HSE06 predicts that HfAu2 (space group I4/mmm) has a formation energy of -0.6 eV per atom.

Experiment gives Er3Al5O12 (Ia-3d) a Debye temperature of 630 K. rVV10 gives Er₃Al₅O₁₂ (space group Ia-3d) a longitudinal speed of sound of 7.15 km/s, a transverse speed of sound of 4.13 km/s and a Debye temperature of 613 K.

In experiments on EuSe2 (I4/mcm), the saturation moment per atom is 2.333 μB (tetragonal, single crystal, in a saturating field, 2 K, isothermal magnetisation). rVV10 gives EuSe2 (space group I4/mcm) (remark: in its own antiferromagnetic order) a magnetic moment of 0.0 μB per atom.

r²SCAN0 gives scheelite-type NaIO4 (space group I41/a) a calculated least direct gap of 5.35 eV.